[r2SCAN+U] LiMn2O3 (P-1): maximum magnetic moment on an individual atom = 4.09 μB, magnetization = 0.00 T, min(E_non-FM) − EFM = -35.3 meV per magnetic atom
[r2SCAN+rVV10] Co3Sn3As4 (P21/c): maximum magnetic moment on an individual atom = 0.47 μB, magnetization = 0.04 T, abs((N_↑ − N_↓)/(N_↑ + N_↓)) at EF = 39 %, min(E_non-FM) − EFM = 6 meV per magnetic atom
[r2SCAN+U] Fe1 H1 Ni1 O6 Te1 (Pc, No. 7): maximum magnetic moment on an individual atom = 3.99 μB, magnetization = 0.35 T, min(E_non-FM) − EFM = -37 meV per magnetic atom
[r2SCAN+rVV10] magnesium titanium telluride MgTiTe (P3, No. 143): maximum magnetic moment on an individual atom = 1.13 μB, magnetization = 0.01 T, abs((N_↑ − N_↓)/(N_↑ + N_↓)) at EF = 35 %, min(E_non-FM) − EFM = -64 meV per magnetic atom
[r2SCAN] B4 Mn1 Nb2 Si1 V5 (P4cc, No. 103) (remark: the magnetic order is undecided): maximum magnetic moment on an individual atom = 1.88 μB, magnetization = 0.04 T, abs((N_↑ − N_↓)/(N_↑ + N_↓)) at EF = 30 %, min(E_non-FM) − EFM = 2 meV per magnetic atom
[r2SCAN+U] barium manganese fluoride Ba2MnF7 (P2_1/c, No. 14): maximum magnetic moment on an individual atom = 3.27 μB, magnetization = 0.00 T, min(E_non-FM) − EFM = -19 meV per magnetic atom
[r2SCAN+rVV10] copper vanadium sulfide Cu2VS2 (P2/m, No. 10): maximum magnetic moment on an individual atom = 1.66 μB, magnetization = 0.00 T, abs((N_↑ − N_↓)/(N_↑ + N_↓)) at EF = 0.00 %, min(E_non-FM) − EFM = -52 meV per magnetic atom
[r2SCAN] zinc molybdenum oxide Zn3MoO5 (P1, No. 1) (remark: the magnetic order is undecided): maximum magnetic moment on an individual atom = 0.70 μB, magnetization = 0.00 T
[r2SCAN+U] copper gold chromium oxide CuAuCrO5 (Pnma, No. 62): maximum magnetic moment on an individual atom = 0.88 μB, magnetization = 0.00 T, min(E_non-FM) − EFM = -9 meV per magnetic atom
[r2SCAN] Th2Tc3Co (C2/m): maximum magnetic moment on an individual atom = 1.58 μB, magnetization = 0.00 T, abs((N_↑ − N_↓)/(N_↑ + N_↓)) at EF = 0.00 %, min(E_non-FM) − EFM = -45 meV per magnetic atom
[r2SCAN+rVV10] magnesium vanadium selenide MgV2Se4 (C2/m, No. 12): maximum magnetic moment on an individual atom = 1.86 μB, magnetization = 0.33 T, min(E_non-FM) − EFM = 4 meV per magnetic atom
[r2SCAN] iridium germanide Ir4Ge3 (I4/mmm, No. 139) (remark: the magnetic order is undecided): maximum magnetic moment on an individual atom = 0.59 μB, magnetization = 0.14 T, abs((N_↑ − N_↓)/(N_↑ + N_↓)) at EF = 4 %, min(E_non-FM) − EFM = 2 meV per magnetic atom
[r2SCAN+rVV10] Ga2 Pt1 S6 Si1 (R-3m, No. 166): maximum magnetic moment on an individual atom = 0.74 μB, magnetization = 0.00 T, abs((N_↑ − N_↓)/(N_↑ + N_↓)) at EF = 0.00 %, min(E_non-FM) − EFM = -45 meV per magnetic atom
[r2SCAN+U] Fe1 O4 P1 (P-1, No. 2): maximum magnetic moment on an individual atom = 3.48 μB, magnetization = 0.00 T, min(E_non-FM) − EFM = -6 meV per magnetic atom [measured: Fe1 O4 P1 (Pnma): ordered moment 4.15 μB (for Fe, at 2 K, by neutron diffraction, on a powder)]
[r2SCAN] Mg3MnScN4 (C2/m): maximum magnetic moment on an individual atom = 3.13 μB, magnetization = 0.40 T, abs((N_↑ − N_↓)/(N_↑ + N_↓)) at EF = 44 %, min(E_non-FM) − EFM = 4 meV per magnetic atom
[r2SCAN] Mn-Co-Zn compound Mn2CoZn (P4/mmm, No. 123): maximum magnetic moment on an individual atom = 3.64 μB, magnetization = 0.00 T, abs((N_↑ − N_↓)/(N_↑ + N_↓)) at EF = 0.00 %, min(E_non-FM) − EFM = -16 meV per magnetic atom
[r2SCANh] BaIr2O5 (P-1) (remark: the magnetic order is undecided): maximum magnetic moment on an individual atom = 0.75 μB, magnetization = 0.00 T
[r2SCAN] lanthanum iron silicide LaFe4Si2 (I4/mcm, No. 140): maximum magnetic moment on an individual atom = 2.47 μB, magnetization = 1.05 T, abs((N_↑ − N_↓)/(N_↑ + N_↓)) at EF = 17 %, min(E_non-FM) − EFM = 12 meV per magnetic atom
[r2SCAN] vanadium manganese aluminum carbide VMn3Al2C2 (P6_3/mmc, No. 194) (remark: the magnetic order is undecided): maximum magnetic moment on an individual atom = 2.48 μB, magnetization = 0.93 T, abs((N_↑ − N_↓)/(N_↑ + N_↓)) at EF = 32 %, min(E_non-FM) − EFM = 4 meV per magnetic atom
[r2SCAN] Ba3SrTa2Mo2O12 (Pn-3m): maximum magnetic moment on an individual atom = 1.49 μB, magnetization = 0.00 T, min(E_non-FM) − EFM = -135 meV per magnetic atom
[r2SCAN] cobalt gallium germanide Co4GaGe3 (R3, No. 146): maximum magnetic moment on an individual atom = 0.89 μB, magnetization = 0.36 T, abs((N_↑ − N_↓)/(N_↑ + N_↓)) at EF = 100 %, min(E_non-FM) − EFM = 15 meV per magnetic atom
[r2SCAN+rVV10] As1 Co3 P1 (Amm2, No. 38): maximum magnetic moment on an individual atom = 0.76 μB, magnetization = 0.00 T, abs((N_↑ − N_↓)/(N_↑ + N_↓)) at EF = 0.00 %, min(E_non-FM) − EFM = -14 meV per magnetic atom
[r2SCAN] lanthanum manganese copper germanide LaMnCuGe2 (I-4m2, No. 119): maximum magnetic moment on an individual atom = 3.72 μB, magnetization = 0.49 T, abs((N_↑ − N_↓)/(N_↑ + N_↓)) at EF = 34 %, min(E_non-FM) − EFM = 71 meV per magnetic atom
[r2SCAN] Fe-Pd-Al compound FePd2Al3 (P-3m1, No. 164): maximum magnetic moment on an individual atom = 2.04 μB, magnetization = 0.00 T, abs((N_↑ − N_↓)/(N_↑ + N_↓)) at EF = 0.00 %, min(E_non-FM) − EFM = -58 meV per magnetic atom
[r2SCAN] Ti-Mn-Rh compound TiMn2Rh (F-43m, No. 216): maximum magnetic moment on an individual atom = 3.89 μB, magnetization = 0.20 T, abs((N_↑ − N_↓)/(N_↑ + N_↓)) at EF = 66 %, min(E_non-FM) − EFM = -160 meV per magnetic atom
[r2SCAN+U] Cr2 O8 P2 Zn1 (C2/c, No. 15): maximum magnetic moment on an individual atom = 3.14 μB, magnetization = 0.00 T, min(E_non-FM) − EFM = -23 meV per magnetic atom
[r2SCAN] Fe2Co3Si (P-3m1): maximum magnetic moment on an individual atom = 3.11 μB, magnetization = 1.89 T, abs((N_↑ − N_↓)/(N_↑ + N_↓)) at EF = 34 %, min(E_non-FM) − EFM = 108 meV per magnetic atom
[r2SCAN+rVV10] Cl1 O6 Ru1 Y1 (P2/m, No. 10) (remark: the magnetic order is undecided): maximum magnetic moment on an individual atom = 0.33 μB, magnetization = 0.08 T, abs((N_↑ − N_↓)/(N_↑ + N_↓)) at EF = 100 %, min(E_non-FM) − EFM = 1 meV per magnetic atom
[r2SCAN] Ni3Pd2Cu3 (P4mm): maximum magnetic moment on an individual atom = 0.87 μB, magnetization = 0.00 T, abs((N_↑ − N_↓)/(N_↑ + N_↓)) at EF = 0.00 %, min(E_non-FM) − EFM = -5 meV per magnetic atom
[r2SCAN] Fe2 Sb1 Sn1 Ta1 V1 (P-4m2, No. 115): maximum magnetic moment on an individual atom = 1.80 μB, magnetization = 0.11 T, abs((N_↑ − N_↓)/(N_↑ + N_↓)) at EF = 100 %
[r2SCAN+U+rVV10] Au1 Cr2 O4 Sb1 (R3, No. 146): maximum magnetic moment on an individual atom = 2.41 μB, magnetization = 0.00 T, abs((N_↑ − N_↓)/(N_↑ + N_↓)) at EF = 0.00 %, min(E_non-FM) − EFM = -62 meV per magnetic atom
[r2SCAN] L12 Mn3Ir (Pm-3m, No. 221): maximum magnetic moment on an individual atom = 3.74 μB, magnetization = 0.78 T, abs((N_↑ − N_↓)/(N_↑ + N_↓)) at EF = 37 %, min(E_non-FM) − EFM = -399 meV per magnetic atom [measured: ordered moment 2.6 μB (L12 (AuCu3 type), for Mn)]